| crystal | symmetry | case | method | remark | result | experiment |
|---|---|---|---|---|---|---|
| beta-SiC | - | (110) facet, 6.2 Å layer with hydrogen surface passivation | hybrid DFT (HSE06) | - | calculated E_gap 3.45 eV | bulk SiC (3C, F-43m): band gap 2.2 eV (bulk) |
| Sn2S3Se | Pmc21 | Bi substituting for Se, 1 in 4 | DFT (r2SCAN) | doubtful: the run may have ended in a false, metastable or unconverged electronic or spin state | total spin moment ms of the cell 0.344 Bohr magnetons; largest single-site spin moment (m_max) 0.126 Bohr magnetons | - |
| ordered Cs0.5Rb0.5Cl0.5I0.5 | Cmm2 | - | DFT (PBEsol) | - | static dielectric constant 9.2 | - |
| GeSiO4 | Cmmm | neutral O vacancy (next to 1 Ge and 2 Si), under -1.5% of biaxial strain in the (001) plane ({001} on the underlying tetragonal axes), 24-atom cell | DFT (PBEsol) | - | average outward displacement of the defect's nearest neighbors -0.166 Å; maximum change in position of a host atom 0.679 Å | - |
| W2TaN3 | P-6m2 | v_Ta^× defect, 24-atom cell, chemical potentials of the pure elements | MACE-MPA-0 (machine-learned potential) | - | E_f 0.97 eV | - |
| PbBr2 | Cmce | sheet, 1 layer | DFT (LDA) | - | energy of cleavage 0.15 J/m^2 | - |
| ordered Na0.5K0.5Cl | R-3m | (11-20) facet, film thickness 4.3 Å | HSE06@PBE | - | ionization potential (IP) 7.26 eV | - |
| ordered Hf0.5Zr0.5 | P-6m2 | (11-20) facet, film thickness 4.8 Å | PW91 | - | density of states N(E) averaged over approximately EF ± 0.2 eV 1.256 states/eV per atom | - |
| face-centered cubic Pd | - | - | DFT (PBEsol) | - | lattice constant a 3.882 Å; calculated density 12.08 g/cc; average nearest-neighbor distance ⟨dNN⟩ 2.745 Å; closest atom–atom distance 2.745 Å | a = 3.89 Å (fcc, 298 K), density 12.02 g/cm³ (cubic, 293 K) |
| ordered Sn0.5Si0.5O2 | P-421m | (100) facet, film thickness 8.9 Å | DFT (PBEsol) | - | surface energy 1.07 J/m^2 | - |
| ordered Hf0.5Zr0.5O2 | I-4m2 | (100) facet, film thickness 6.0 Å | vdW-DF-C09 | - | ionization potential (IP) 6.40 eV | - |
| TiMoAl6 | C2/m | (010) surface, 5.7 Å film | DFT (LDA) | doubtful: it includes the strain energy of another functional's geometry | surface energy 2.13 J/m^2 | - |
| IrReHf2 | Fm-3m | Ir_Re^× defect, 32 atoms per supercell | DFT (PBEsol) | doubtful | density of states N(E) averaged over approximately EF ± 0.4 eV 0.356 states/eV per atom | - |
| α-AlH3 | - | (11-20) facet, film thickness 4.5 Å | r2SCAN+D3(BJ) | - | electron affinity (EA) 3.17 eV | - |
| monoclinic InSe | C2/m | 2D form, 3-layer | PBEsol+D3(BJ) | - | electron affinity (EA) 4.11 eV | InSe (layered, R3m): electron affinity 4.45 eV (few layers) |
| Al4CuAu | Cmme | (110) facet, film thickness 6.6 Å | DFT (PBEsol) | - | average nearest-neighbor distance ⟨dNN⟩ 2.521 Å; slab thickness between the outermost nuclei 5.199 Å; closest atom–atom distance 2.441 Å | - |
| ordered InP0.5As0.5 | I-42d | (110) facet, film thickness 4.2 Å | HSE06@PBE | - | ionization potential (IP) 5.58 eV | - |
| L12 Pt3Fe | Pm-3m | (111) surface, 6.7 Å film | vdW-DF-cx | not the ground state | WF 5.50 eV | - |
| Sc2O3 | - | (0001)-oriented slab, thickness: approx. 7 Å | HSE03 | - | calculated E_gap 6.36 eV | - |
| TiRu | - | (110)-oriented slab, thickness ≈ 9 Å, Ir substituted for the outermost Ru | DFT (PBEsol) | - | density of states N(E) averaged over approximately EF ± 0.2 eV 0.532 states/eV per atom | - |
| ordered MoS1.25Se0.75 | P3m1 | In_Mo defect (site 3 of 4), on 1 of 12 sublattice sites | PBE+D3(BJ) | doubtful | total spin moment ms of the cell 0.280 Bohr magnetons; largest single-site spin moment (m_max) 0.089 Bohr magnetons | - |
| TiWC2 | R-3m | (10-10) facet, film thickness 3.5 Å | MACE-MPA-0 (machine-learned potential) | - | surface energy 2.62 J/m^2 | - |
| rock-salt ScN | - | (110) facet, film thickness 9.6 Å | DFT (PBEsol) | - | electron affinity (EA) 3.03 eV | - |
| Si4CGe3 | R3m | Co_Si defect (next to 1 C), on 1 of 16 sublattice sites | AM05 | - | density of states N(E) averaged over approximately EF ± 0.4 eV 0.165 states/eV per atom | - |